crystal, space group, case, functional, remark, mean atomic volume [Å3/atom], measured
tetragonal GaNi₂Co, P4/mmm, -, TM, -, 11.1, -
W2Si, P-3m1, -, GGA-PBEsol, -, 14.7, -
tetragonal Cd₂NiCo, P4/mmm, -, r²SCAN+rVV10, -, 14.9, -
CdMnTe2, Pmm2, -, GGA-PBEsol, not the ground state, 32.2, -
tetragonal Bi₂SnGa₄Se, I4̄2m, -, DFT-LDA, -, 28.1, -
triclinic Cd₂Mg₄TeSe₅, P1, -1% [001] uniaxial strain, GGA-PBEsol, -, 27.7, -
HfGaAl, P4/nmm, -, GGA-PBEsol, -, 17.1, -
monoclinic Pb₃MgS₄, C2/m, -, DFT-LDA, -, 22.8, -
tetragonal GaMoTi₂, P4/mmm, -, SCAN+rVV10, -, 15.6, -
orthorhombic TiZrS₄, Imma, -, HSE, -, 21.7, -
B1 indium nitride, -, -3% [110] uniaxial strain, r²SCAN+SOC, -, 12.4, unstrained InN (P63mc): volume = 15.39 Å³/atom (diffraction)
tetragonal Zn₂GeSiP₄, I4̄, -, r²SCAN+D3(BJ), -, 19.1, -
monoclinic Na₂AsInTe₄, P2/m, -, MACE-MPA-0 (machine-learned potential), -, 29.9, -
rhombohedral LaCa₂C₂, R3̄m, -, rVV10, -, 24.4, -
tetragonal Zn₂SSe, P4̄m2, at a pressure of 3 GPa, HSE, -, 20.7, -
Ag2SnH6, P-3m1, -, r²SCAN+SOC, -, 13.6, -
Ir3Ga, I4/mcm, -, PET-OMAD-S (machine-learned potential), -, 14.0, -
cubic PtRh, Pm3̄m, -, HSE12, -, 14.5, -
tetragonal Mn₃Nb₂Ti, P4/mmm, -, SevenNet-l3i5 (machine-learned potential), -, 14.0, -
rock-salt SnTe, Fm-3m, +1% uniaxial strain along [110], GGA-PBEsol, -, 30.9, unstrained SnTe (Fm-3m): volume = 31.45 Å³/atom (diffraction)
tetragonal MnAgCuSbS₄, I4̄, -, MACE-MPA-0 (machine-learned potential), -, 22.6, -
cubic trinickel aluminide (Ni₃Al), Fm3̄m, -, AM05, -, 11.0, -
hexagonal diniobium nitride (Nb₂N), P6₃/mmc, -, GGA-PBEsol, -, 13.3, -
RhCu7, P4/mmm, -, HSE, -, 12.2, -
In3AlN4, Pm, -, GGA-PBEsol, -, 14.1, -
tetragonal CuPN₂, I4̄2d, -, SG4, -, 9.4, -
beta-mercury sulfide, -, -, rev-vdW-DF2, -, 26.4, volume = 25.05 Å³/atom (diffraction)
orthorhombic Sn₂Zn₂HgTe₅, Imm2, -, DFT-LDA, -, 26.3, -
rhombohedral Sn₅Ge₂Si₃, R3m, at a pressure of 3 GPa, OFR2, -, 26.2, -
CrNiP, P-62m, -, SevenNet-l3i5 (machine-learned potential), -, 11.4, -
Zr2NbTiSi4, Pm, -, MS-B86bl, -, 16.4, -
rhombohedral SnGe₃Si₆, R3m, (0001)-plane biaxial strain: +2.4%, MACE-MPA-0 (machine-learned potential), -, 23.4, -